Pb2Bi2O5 [P21/c]; MACE-MPA-0 (machine-learned potential); lowest ω_opt(Γ) (< 0 if imaginary) -82.99 cm-1
Heusler Co2FeIn [Fm-3m]; SevenNet-0 (machine-learned potential); volume 13.3 Å³ per atom [measured: volume = 11.67 Å³/atom (diffraction)]
tetragonal PbVO3, FM ordering; r²SCAN; largest atomic spin magnetic moment 1.000 Bohr magnetons
YScGa2N4 [R-3m]; PBEsol; lowest ω_opt(Γ) (< 0 if imaginary) 85.39 cm-1
NaBiTe2 [I41/amd]; HSE06; calculated minimum direct band gap 0.765 eV
cubic CoPb2TeO6, +1% (001) biaxial strain; PET-OMat-S (machine-learned potential) (remark: not the ground state); E_strain 1.096 meV per atom; average in-plane stress (σxx + σyy)/2 (tensile > 0) 1.386 GPa
beta-Sn3N4 [P63/m], -1% (0001) biaxial strain; r²SCAN; a-axis lattice constant 8.768 angstrom; cell length c 3.459 angstrom; D_calc 5.943 g/cc; average nearest-neighbour interatomic distance 2.024 angstrom; smallest first-neighbour distance of nitrogen 2.017 angstrom; maximum distance from N to its first-shell neighbors 2.052 angstrom [measured: unstrained Sn3N4 (γ, spinel, Fd-3m): density = 7.42 g/cm³]
ZrVC2 [P4/mmm], +1.5% (001) biaxial strain; PET-OMat-S (machine-learned potential); volume 11.4 Å³ per atom
cubic double perovskite Sr2ZnMoO6, under an applied pressure of 7.5 GPa; PET-MAD-S 1.6 (machine-learned potential); volume 11.9 Å³ per atom [measured: Sr2ZnMoO6 (I4/m) at ambient pressure: volume = 12.46 Å³/atom (diffraction)]
MgSiO3 [Cm], +1.5% biaxial strain in the (100) plane, other dimensions held; PBEsol; average nearest-neighbour interatomic distance 1.752 angstrom; smallest first-neighbour distance of magnesium 1.833 angstrom; maximum distance from Mg to its first-shell neighbors 2.387 angstrom
MnGa2PbO6 [R-3], under an applied pressure of 3 GPa; r²SCAN; net magnetization 0.30 μB per atom
half-Heusler HfNiSi, uniaxially strained by +1.5% along [001]; PET-OMat-S (machine-learned potential); volume 16.1 Å³ per atom
MoVS2Te2 [P3m1]; PBE+D3(BJ); a-axis lattice constant 3.329 angstrom; cell length c 12.75 angstrom; D_calc 6.325 g/cc; average nearest-neighbour interatomic distance 2.484 angstrom; smallest first-neighbour distance of sulfur 2.331 angstrom; maximum distance from S to its first-shell neighbors 2.418 angstrom
Sm2AuAgSb4 [P-4m2]; vdW-DF-cx+U (remark: not the ground state); density of electronic states g(E) within roughly 0.2 eV on either side of the Fermi level 1.692 states/eV per atom; DOS spin polarization near EF 74.55 %; largest atomic spin magnetic moment 5.375 Bohr magnetons
YBa2Cu3O7 [Pmmm], uniaxially strained by +3% along [100]; r²SCAN; volume 13.4 Å³ per atom [measured: unstrained YBa2Cu3O7 (Pmmm): volume = 13.24 Å³/atom (diffraction)]
TaVO5 [I4mm]; PBEsol (remark: doubtful: it includes the strain energy of another functional's geometry); E_f -2.49 eV/atom
HfZr2O6 [Immm]; PBE; E_f -3.36 eV/atom
Li2CuBi [Fm-3m], under an applied pressure of 8 GPa; PET-MAD-S 1.6 (machine-learned potential) (remark: without LO-TO splitting); maximum zone-center phonon frequency (no LO-TO splitting) 398 cm-1
RuAl2 [I4/mmm]; r²SCAN; compression modulus 185 GPa
Bi8Te9 [R-3m], -1% biaxial strain in the (0001) plane; r2SCAN+D3(BJ); volume 34.7 Å³ per atom [measured: unstrained Bi8Te9 (R-3m): volume = 34.02 Å³/atom (diffraction)]
HgCdSTe [R3m], at 2 GPa; LDA; volume 27.9 Å³ per atom
matlockite PbFCl; PBEsol; volume 19.8 Å³ per atom [measured: volume = 20.32 Å³/atom (diffraction)]
NaCsTe [P4/nmm]; PBEsol; effective mass of electrons 0.26 m_e
B2 MgAg [Pm-3m]; SCAN; compression modulus 78 GPa [measured: bulk modulus = 65.5 GPa (beta', single crystal, 300 K, from single-crystal elastic constants)]
vacancy-ordered double perovskite Rb2SnCl6 [Fm-3m]; PBEsol; calculated minimum direct band gap 2.471 eV [measured: optical gap = 4.42 eV (powder, diffuse reflectance)]
Pb3CdSeTe3 [Pmmm], uniaxially strained by -2.4% along [010]; PBE (remark: doubtful); E_strain 6.633 meV per atom
YSc6InN8 [C2/m]; HSEsol; calculated minimum direct band gap 1.377 eV
B1 PbS; r2SCAN+rVV10; Voigt–Reuss–Hill shear modulus 33.05 GPa; E_Hill 83.90 GPa; c11 148.1 GPa; c12 16.84 GPa; c44 20.07 GPa; Poisson's ratio (Hill) 0.269 [measured: shear modulus = 31.9 GPa (galena, 298 K, Voigt-Reuss-Hill average), Young's modulus = 84 GPa (cubic, 293 K, polycrystal average from single-crystal data), C11 = 127 GPa (rock salt, 300 K), C12 = 29.8 GPa (galena, single crystal, 298 K), C44 = 24.8 GPa (cubic), Poisson's ratio = 0.28 (300 K, ultrasonic pulse-echo)]
hexagonal WSi2 [P6222], -1% biaxial strain in the (11-20) plane; r²SCAN (remark: without LO-TO splitting); maximum zone-center phonon frequency (no LO-TO splitting) 436 cm-1 [measured: WSi2 (I4/mmm): highest zone-centre phonon = 450 cm⁻¹ (film, Raman scattering)]
TaCoW2 [F-43m]; LDA (remark: not the ground state); density of electronic states g(E) within roughly 0.2 eV on either side of the Fermi level 1.002 states/eV per atom; Fermi-surface average of vF 2.767 10⁵ m/s; DOS spin polarization near EF -2.11 %; largest atomic spin magnetic moment 0.963 Bohr magnetons
ZrS2, sheet, uniaxial strain of +0.75% parallel to the shortest primitive vector; WC; E_strain 0.532 meV per atom; σ2D (uniaxial, tensile positive) 0.580 N/m
Pb3C2Ge [P3m1]; PBEsol; D_calc 9.020 g/cc; average nearest-neighbour interatomic distance 2.426 angstrom; a-axis lattice constant 3.706 angstrom; cell length c 22.23 angstrom; average distance from the Pb site to its first coordination shell 2.427 angstrom